Calculated properties

Y2NiIn (P4/mmm) by r2SCAN → average DOS within approximately ±0.2 eV of the Fermi level 0.577 states/eV per atom, Drude ħω_p (rms average over x, y and z) 4.794 eV, bare in-plane plasma frequency ω_p,ab 4.858 eV, Drude plasma energy ħω_p along the c axis 4.663 eV, bulk resistivity × MFP, directional mean 13.53 10⁻¹⁶ Ω m², basal-plane ρλ 13.15 10⁻¹⁶ Ω m²
MgMo2Si2 (P4/mbm) by HSE06 → average DOS within approximately ±0.2 eV of the Fermi level 0.059 states/eV per atom
PtPb2 (Fm-3m) by optB86b-vdW → average DOS within approximately ±0.2 eV of the Fermi level 0.514 states/eV per atom, ⟨v_F⟩ 8.666 10⁵ m/s
BaSrCo2Ga2Sn4 (Amm2) by rVV10 → average DOS within approximately ±0.2 eV of the Fermi level 0.680 states/eV per atom
Ti2Cr (Cmcm), ε_biax = -0.5% in the (001) plane by HSE06 → average DOS within approximately ±0.2 eV of the Fermi level 0.850 states/eV per atom, strain-induced change in total energy 0.598 meV atom⁻¹, half-trace of the in-plane stress tensor (compression negative) -1.307 GPa
SrInGe (C2/m) by r2SCAN+D3(BJ) → average DOS within approximately ±0.2 eV of the Fermi level 0.187 states/eV per atom
L10 NiPt by PBEsol → average DOS within approximately ±0.2 eV of the Fermi level 1.540 states/eV per atom, ⟨v_F⟩ 3.243 10⁵ m/s, spin polarisation in the vicinity of the Fermi level -42.32 %, largest atomic spin magnetic moment 0.693 Bohr magnetons [observed: Ni0.5Pt0.5 (alloy, Fm-3m): ordered moment = 0.28 μB (for Ni, magnetic diffuse neutron scattering)]
TaV2N3 (R32) by optB88-vdW → average DOS within approximately ±0.2 eV of the Fermi level 0.118 states/eV per atom
NbMoSi4 (C2/m), at 6 GPa by PBEsol → average DOS within approximately ±0.2 eV of the Fermi level 0.272 states/eV per atom
kagome FeGe, ε_[1-100] = -2.4%, uniaxial by rev-vdW-DF2 → average DOS within approximately ±0.2 eV of the Fermi level 0.827 states/eV per atom, spin polarisation in the vicinity of the Fermi level -50.21 %, largest atomic spin magnetic moment 1.560 Bohr magnetons [observed: unstrained FeGe (P6/mmm): ordered moment = 1.6 μB (single crystal, for Fe, 4.2 K, single-crystal neutron diffraction)]
L10 FePt (P4/mmm) by r2SCAN → average DOS within approximately ±0.2 eV of the Fermi level 0.612 states/eV per atom, ⟨v_F⟩ 5.360 10⁵ m/s, spin polarisation in the vicinity of the Fermi level -54.76 %, largest atomic spin magnetic moment 3.281 Bohr magnetons [observed: ordered moment = 2.8 μB (for Fe, by neutron diffraction, on a bulk sample)]
Ba2ScHfO6 (Fm-3m) by HSE06 → average DOS within approximately ±0.2 eV of the Fermi level 0.515 states/eV per atom